Calculations on SrTiO$_{3}$ (strontium titanate) [No. 38] with rigid-ion Morse (force field) yield an energy relative to the P4mm phase of 0.000 meV/atom. With DFT-PBEsol, we obtain for NbBiPb$_{2}$O$_{6}$ [No. 2] (keeping the Ba$_{2}$BiNbO$_{6}$ lattice) an average nearest-neighbor distance of 2.149 Å and a mean Pb-site bond distance (CN = 5) of 2.583 Å. With DFT-r2SCAN, we obtain for IrGe4 [P3121] (+2% uniaxial strain along [11-20]) a cell volume per atom of 17.7 Å³ per atom. With DFT-r2SCAN, we obtain for PbSiC$_{2}$ [No. 25] (P = 2 GPa) (remark: doubtful) an average electron speed at the Fermi level of 7.432 10⁵ m/s. With DFT-PBEsol, we obtain for Sc3Pt4Zn2 [C2/m] a cell volume per atom of 16.5 Å³ per atom. With DFT-PBEsol, we obtain for MgPbSrH$_{6}$ [No. 156] (keeping the BaSrMgH$_{6}$ lattice) a Hill-averaged shear modulus G$_{H}$ of 20.03 GPa, an isotropic Young's modulus in the Voigt–Reuss–Hill (VRH) scheme of 47.69 GPa, an elastic constant C$_{11}$ of 60.08 GPa, an elastic constant C$_{12}$ of 8.46 GPa and an elastic constant C$_{13}$ of 11.10 GPa. Experiment gives YCuSi (P63/mmc) at ambient pressure a volume of 18.49 Å³/atom (diffraction). With AM05, we obtain for YCuSi [P4/nmm] (at 1.5 GPa) a cell volume per atom of 17.6 Å³ per atom. With DD-PBE0, we obtain for ordered AlSb$_{0.5}$P$_{0.5}$ [No. 122] (P = 0.5 GPa) a threshold energy for strong absorption (10 per micrometer) of 2.823 eV, a reflectance at 589 nm of 29.36 %, a refractive index n (λ = 589 nm) of 3.360, an optical extinction coefficient at a wavelength of 589 nm of 0.125, a refractive index n (λ = 193 nm) of 1.329 and an optical extinction coefficient at a wavelength of 193 nm of 2.615. Calculations on AgSc$_{3}$CdMg [No. 139] with DFT-r2SCAN yield an electronic DOS in a window of about ±0.4 eV centered on the Fermi energy of 0.871 states/eV per atom. Calculations on a two-dimensional (2D) nanosheet of B$_{2}$NSb (isotropic in-plane strain of +2.25%) with DFT (LDA) yield an E$_{strain}$ of 10.89 meV/atom and a mean in-plane stress (σ$_{xx}$ + σ$_{yy}$)/2 (negative in compression) of 2.284 N/m. With rev-vdW-DF2, we obtain for GaSnAgF$_{6}$ [No. 143] ((0001) biaxial strain, ε = -1.5%) a cell volume per atom of 13.5 Å³ per atom. Calculations on CdB$_{2}$O$_{3}$F$_{2}$ [No. 157] with DFT-HSE06 yield an electron band mass of 0.55 m_0. Calculations on Sn$_{3}$Mo$_{2}$S$_{6}$Se$_{4}$ [No. 156] with DFT-HSE06 (remark: doubtful: the average over energy may be far from the value at the Fermi level itself, and can even change the other way) yield an electronic DOS in a window of about ±0.4 eV centered on the Fermi energy of 0.154 states/eV per atom. With DFT-HSE06, we obtain for ordered W$_{0.75}$Mo$_{0.25}$O$_{3}$ [No. 107] (P = 12 GPa) (remark: doubtful) a hole effective mass m$_{h}$* harmonically averaged over directions of 1.476 m_0. With DFT-r2SCAN, we obtain for TaV$_{5}$SiC$_{3}$ [No. 156] a cell volume per atom of 11.9 Å³ per atom. Calculations on NbSc$_{2}$SbO$_{8}$ [No. 65] (keeping the Sc$_{2}$BiSbO$_{8}$ lattice) with r2SCAN+rVV10 yield a hole effective mass m$_{h}$* harmonically averaged over directions of 1.951 m_0. Calculations on Al$_{2}$Cr$_{3}$MoC$_{2}$ [No. 156] with r2SCAN+SOC yield an electronic DOS in a window of about ±0.2 eV centered on the Fermi energy of 0.675 states/eV per atom. With LAK, we obtain for HgCd$_{5}$S$_{3}$Te$_{3}$ [No. 8] ((001) biaxial strain, ε = -0.8%) a hole effective mass m$_{h}$* harmonically averaged over directions of 0.279 m_0. Calculations on niobium gallium carbide MAX phase [No. 194] with PBEsol+DMFT yield a long-time d-shell moment in the paramagnet (maximum over sites) of 0.000 μB, a largest equal-time local magnetic moment of any d shell of 1.694 μB and a quasiparticle mass renormalisation of 1.083. Calculations on W$_{2}$Zr$_{3}$ [No. 139] (uniaxial strain ∥ [001]: +0.8%) with HSE03 yield a cell volume per atom of 19.9 Å³ per atom. With DFT-HSE06, we obtain for Ta$_{2}$BiGaO$_{8}$ [No. 8] a ρ of 8.486 g/cm³, an average nearest-neighbor distance of 1.975 Å, a unit cell dimension a of 12.71 Å, a lattice constant b of 3.832 Å, a lattice parameter c of 6.177 Å and a β (conventional cell) of 90.72 °. With PBEsol+DMFT, we obtain for MoTa$_{5}$Si$_{8}$ [No. 38] a long-time d-shell moment in the paramagnet (maximum over sites) of 0.074 μB, a largest equal-time local magnetic moment of any d shell of 1.717 μB and a quasiparticle mass renormalisation of 1.013. Calculations on TiSn3SSe7 [Pm] (-0.8% biaxial strain in the (001) plane) with rev-vdW-DF2 yield a computed band-gap energy of 0.00 eV. Calculations on MgSnP2O8 [C2/m] (-1% biaxial strain in the (010) plane) with DFT-HSE06 yield a computed direct gap E$_{g}$,dir of 5.030 eV.